crystal  space group  method  result  measured
rhombohedral KMoN6  R-3m  r²SCAN+rVV10  formation energy -0.18 eV/atom  -
tetragonal I4Li2Mn  I-42m  r²SCAN+U  volume 37.0 Å³/atom  -
LiFeO2  C2/m  r²SCAN+U  formation energy -1.94 eV/atom  LiFeO2 (alloy, Fm-3m): formation enthalpy -750.7 kJ/mol (solution calorimetry)
K3AgTe5  Amm2  r²SCAN+rVV10  volume 36.2 Å³/atom  -
triclinic CoF6KRb2  P-1  r²SCAN+U  density 3.70 g/cm³; energy above competing phases 13 meV/atom  -
trigonal ClCsLaTe2  P-3m1  HSE06  calculated least direct gap 1.59 eV  -
rhombohedral AuIr2La3  R-3c  r²SCAN  magnetic moment 0.00 μB/atom  -
RbLaHf2O6  Pmc21  r²SCAN  density 8.06 g/cm³; energy above competing phases -30 meV/atom; cohesive energy 6.98 eV/atom  -
rhombohedral Au3Dy2In2Pt  R3m  PBE  formation energy -0.76 eV/atom  -
rhombohedral MnO3V  R-3  r²SCAN  largest atomic moment 3.90 μB; magnetisation 0.00 T  -
triclinic As2CrO7  P-1  r²SCAN+U  volume 13.2 Å³/atom  -
ZnNiO2  P4/mmm  r²SCAN  formation energy -1.34 eV/atom  -